Simulation summary

* PuSe2 (plutonium selenide) (P4/nmm), (001) biaxial strain, ε_∥ = +1.5%, ε_⊥ = 0: optB86b-vdW density of states within about 0.2 eV of the Fermi level 2.009 states/eV per atom, spin polarisation near the Fermi level 92.20 %, largest spin moment on one atom 5.021 μB
* HfW2N (hafnium tungsten nitride) (P4/nmm): PET-OMAD-S (machine-learned potential) bulk modulus 274 GPa
* Ba4Zr4O11 (Amm2): DFT-HSE06 (remark: doubtful) calculated band gap 0.77 eV
* Mg6Pd2AlGa intermetallic (Pmm2), uniaxially strained by -1% along [010]: LAK density of states within about 0.2 eV of the Fermi level 0.338 states/eV per atom
* Fe2Pd3Pt2Ni intermetallic (Amm2), under uniaxial strain of -4.5% in the [010] direction, other dimensions fixed: DFT-r2SCAN magnetic moment 1.03 μB per atom
* BaSrZr2O6 (R3m), at 20 GPa: DFT (LDA) (remark: doubtful: the cell's symmetry or starting geometry may have kept it from a lower structure) calculated band gap 3.30 eV
* Hf3Ga3Al2 intermetallic (Pmmm): DFT (LDA) volume 16.9 Å³ per atom
* Cu5Zn2Ga intermetallic (I4/mmm): MACE-MPA-0 (machine-learned potential) volume 12.8 Å³ per atom
* ZrCs2ClBr5 (I4mm): PET-MAD-S 1.6 (machine-learned potential) shear modulus (Hill average) 6.53 GPa, Young's modulus (Hill average) 16.46 GPa, elastic constant C11 21.42 GPa, elastic constant C12 5.27 GPa, elastic constant C13 7.69 GPa, elastic constant C33 18.70 GPa
* N3Cl (Cmc21), at 4 GPa: vdW-DF electron effective mass 1.32 electron masses
* TaCo3 intermetallic (R-3m): DFT-PBEsol volume 11.5 Å³ per atom; vs experiment: volume = 12.21 Å³/atom (diffraction)
* Hf3NbN (hafnium niobium nitride) (Pm-3m): PET-OMat-S (machine-learned potential) formation energy -0.74 eV per atom
* Ba2IrO4 (barium iridium oxide) (P4/mmm): vdW-DF-cx largest spin moment on one atom 1.491 μB; vs experiment: Ba2IrO4 (I4/mmm): ordered moment = 0.34 μB (for Ir, muon spin rotation)
* AgH2OCl (Pmma): DFT-r2SCAN (remark: doubtful) hole mass (harmonic mean over directions) 1.093 m_e
* AlNaSiSe4 (I-4): DSH calculated band gap 4.74 eV
* Pb2S3 (lead sulfide) (P21/c): DFT-HSE06 density 6.563 g/cm³, mean distance to the nearest neighbour 2.627 Å, lattice constant a 8.891 Å, lattice constant b 6.585 Å, lattice constant c 9.661 Å, β of the conventional cell 114.0 °
* MgCd2Zn3S6 (P3m1), P3m1 order with 21% unlike pairs: DFT-PBEsol volume 21.6 Å³ per atom
* Ta4RhFe3 intermetallic (P4/mmm), applied [100]–[001] shear of +0.75%: DFT-r2SCAN density of states within about 0.2 eV of the Fermi level 0.788 states/eV per atom, spin polarisation near the Fermi level 37.75 %, largest spin moment on one atom 1.919 μB, energy relative to the unstrained cell 0.193 meV/atom, shear stress 0.534 GPa
* Pt3TiS3Se5 (P3m1): rVV10 volume 21.2 Å³ per atom
* ZrSn2S4Se2 (C2/m): r²SCAN+rVV10 volume 24.2 Å³ per atom
* NbW4Mo5 intermetallic (P4/mmm), uniaxially strained by -1% along [001]: PET-MAD-S 1.6 (machine-learned potential) volume 16.0 Å³ per atom
* AgInSe2 (R-3m): DFT-PBEsol density of states within about 0.2 eV of the Fermi level 0.371 states/eV per atom, mean Fermi velocity 4.723 10⁵ m/s
* NdSb2O4Cl (P4/mmm): PBEsol+SOC magnetic moment 0.36 μB per atom
* HgPb4Se5 (R-3m): DFT-PBEsol (remark: doubtful: the gap is so narrow that the bands may be inverted) hole mass (harmonic mean over directions) 0.279 m_e